Sr3STe2 (space group P-3m1) was studied in GW (G0W0@LDA), where its theoretical direct band gap equals 3.416 eV.
Within HSE06, Zn₄CdS₃Te₂ (space group R3m) (under an applied pressure of 4 GPa) is found to have a theoretical direct band gap of 1.355 eV.
Zn₂Mg₂SeTe₃ (space group P4̄m2) was studied in OFR2, where its theoretical direct band gap equals 1.942 eV.
CaO3 (space group Aea2) (+0.5% biaxial strain in the (001) plane) was studied in PBE0, where its theoretical direct band gap equals 5.368 eV.
2H-MoTe2 (space group P63/mmc) (-3% biaxial strain in the (0001) plane, other dimensions held) was studied in rev-vdW-DF2, where its theoretical direct band gap equals 0.957 eV. Experimentally, unstrained MoTe2 (P63/mmc) has a smallest direct gap of 1.03 eV (room-temperature photoluminescence).
Zn₃BeS₄ (space group P4̄3m) (+1.6% uniaxial deformation along [001], cell otherwise fixed) was studied in r²SCAN, where its theoretical direct band gap equals 3.288 eV.
Within GLLB-SC, Al₃GaN₄ (space group Amm2) (-1.5% equibiaxial strain in (001), other strain components zero) is found to have a theoretical direct band gap of 5.551 eV. When Al0.75Ga0.25N (alloy, wurtzite, P63mc) is measured, the band gap is 5.25 eV (film, 300 K, deep-UV photoluminescence).
Within DD-r2SCANH, Y₂SSe₂ (space group Immm) (under biaxial strain of +1.5% in the (100) plane) is found to have a theoretical direct band gap of 2.741 eV.
CsRb2Cl3 (space group P-3m1) was studied in DD-r2SCANH, where its theoretical direct band gap equals 8.371 eV.
LiZn2GaO4 (space group I-42m) was studied in HISS, where its theoretical direct band gap equals 4.590 eV and its harmonic mean of the directional hole effective masses equals 0.940 m0.
Sn₂HfS₅Se (space group Cm) (uniaxial strain ∥ [001]: -4.5%) was studied in r2SCANh, where its theoretical direct band gap equals 1.782 eV.
Nb₂Li₂Se₃S (space group P3m1) (uniaxial strain ∥ [112̄0]: +3%) was studied in LAK, where its theoretical direct band gap equals 1.136 eV.
Within HSE06, In5P4Sb (space group I-4m2) (-3% biaxial strain in the (001) plane, other dimensions held) is found to have a theoretical direct band gap of 0.971 eV.
SnGe (space group C2/m) (under an applied pressure of 4 GPa) was studied in HSEsol, where its theoretical direct band gap equals 0.549 eV.
cadmium tin phosphide chalcopyrite was studied in HSE06, where its theoretical direct band gap equals 1.166 eV. Experimentally, CdSnP2 (I-42d) has a band gap of 1.15 eV (chalcopyrite).
Within HSE06, copper(I) oxide (space group Cmcm) is found to have a theoretical direct band gap of 2.400 eV. As measured, Cu2O (cuprite, Pn-3m) has a band gap of 2.1 eV.
Within vdW-DF-cx, 3R-molybdenum diselenide (under biaxial strain of -1.2% in the (0001) plane) is found to have a theoretical direct band gap of 1.615 eV. Experiment gives unstrained MoSe2 (P63/mmc) a smallest direct gap of 1.54 eV (spectroscopic ellipsometry).
Within DD-r2SCANH, niobium(V) oxide (space group C2/m) is found to have a theoretical direct band gap of 5.230 eV. When Nb2O5 (orthorhombic, Pbam) is measured, the band gap is 3.5 eV.
Within HSE06+D3(BJ), PN₂Cl₅ (space group P1) is found to have a theoretical direct band gap of 4.387 eV.
Within HSE06, alpha-AgGaO2 (space group R-3m) (+1% uniaxial strain along [11-20]) is found to have a theoretical direct band gap of 3.427 eV, a strain-induced change in total energy of 0.773 meV/atom and a σ_uniaxial (tensile > 0) of 2.035 GPa. In the lab, unstrained AgGaO2 (β, Pna21) shows a band gap of 2.1 eV.
Within MS2, dipotassium diselenide (space group P6₃/mmc) (same cell size and shape as KTe) is found to have a theoretical direct band gap of 1.458 eV.
Within WC, CdMgS2 (space group P4/mmm) (remark: doubtful: the gap is so narrow that the bands may be crossed or inverted) is found to have a theoretical direct band gap of 1.340 eV.
Within DD-r2SCANH, Al₂GaPAs₂ (space group P3m1) is found to have a theoretical direct band gap of 2.401 eV.
CsZnBiF6 (space group P312) (-0.5% biaxial strain in the (10-10) plane) was studied in r²SCAN, where its theoretical direct band gap equals 5.224 eV.
ZnMg₃O₄ (space group C2/m) (under biaxial strain of +0.8% in the (010) plane) was studied in HSE06, where its theoretical direct band gap equals 5.479 eV.
Within DD-r2SCANH, AlGa₂BAs₄ (space group I4̄2m) is found to have a theoretical direct band gap of 1.781 eV.
OsGe (space group P2₁3) (same cell size and shape as OsSi) was studied in SOGGA11-X, where its theoretical direct band gap equals 2.637 eV.
GaOsNbCa (space group F4̄3m) was studied in LAK, where its theoretical direct band gap equals 1.233 eV.
Ga2Al3P3As2 (space group Imm2) (on the lattice of Ga2Al3P3Sb2) was studied in HSE06, where its theoretical direct band gap equals 2.083 eV.
Within OFR2, PtTiS₄ (space group P3̄m1) (same cell size and shape as TiPtSe₄) is found to have a theoretical direct band gap of 0.487 eV.
Within mBEEF, Ba4SrAu2S7O (space group Cm) is found to have a theoretical direct band gap of 0.728 eV.
AsNO (space group P3₂) (same cell size and shape as PNO) was studied in DD-RSH-CAM, where its theoretical direct band gap equals 5.574 eV.